Calculated properties

At the MACE-MPA-0 (machine-learned potential) level, La3RuZn2 (P4/mmm) (-2.4% biaxial strain in the (001) plane) shows a volume of 24.8 Å³ per atom.
According to HSEsol, CaMn2P2 (P-3m1) (remark: doubtful: it relaxed to a cell whose proportions differ from the given one's by over 8%) has a volume of 20.5 Å³ per atom.
At the PET-OMat-S+D3(BJ) (machine-learned potential) level, cubic ordered Mg0.75Zn0.25O (Pm-3m) (at 20 GPa) shows a volume of 8.6 Å³ per atom.
At the AM05 level, rhombohedral Li5Br4F (R-3m) shows a volume of 17.9 Å³ per atom.
At the PET-MAD-S 1.6 (machine-learned potential) level, orthorhombic BaAsF (Cmcm) (+2% biaxial strain in the (001) plane) shows a volume of 24.5 Å³ per atom.
At the r2SCAN level, orthorhombic Ca2CdSbBi (Cmc2_1) shows a volume of 30.5 Å³ per atom.
At the r2SCAN level, vanadium(IV) oxide(R) (+0.75% biaxial strain in the (110) plane) shows a volume of 9.8 Å³ per atom. Experimentally, unstrained VO2 (P42/mnm) has a volume of 9.77 Å³/atom (diffraction).
At the PBEsol level, zinc-blende magnesium selenide (F-43m) (+1.5% biaxial strain in the (001) plane) shows a volume of 26.4 Å³ per atom.
At the r²SCAN-L level, orthorhombic NbMoAs2 (niobium molybdenum arsenide) (Imm2) shows a volume of 17.0 Å³ per atom.
At the MS0 level, tetragonal SrZn2GaSi (strontium zinc gallium silicide) (I4mm) shows a volume of 19.4 Å³ per atom.
According to SCAN, TiPtCoAl (F-43m) (remark: not the ground state) has a volume of 13.7 Å³ per atom.
At the r²SCAN+rVV10 level, trigonal SrSiSO6 (P312) shows a volume of 11.0 Å³ per atom.
According to PET-MAD-S 1.6 (machine-learned potential), rhombohedral Sr2PdPt intermetallic (R3m) has a volume of 33.9 Å³ per atom.
At the optPBE-vdW level, rhombohedral Hf2Mn3Ir intermetallic (R-3m) (-2% biaxial strain in the (11-20) plane) (remark: not the ground state; doubtful) shows a volume of 14.8 Å³ per atom.
At the rVV10 level, orthorhombic Pb3SnS4 (lead tin sulfide) (Amm2) shows a volume of 26.6 Å³ per atom.
According to r2SCAN, hexagonal Mg4IrPtIn2 intermetallic (P-6m2) has a volume of 19.4 Å³ per atom.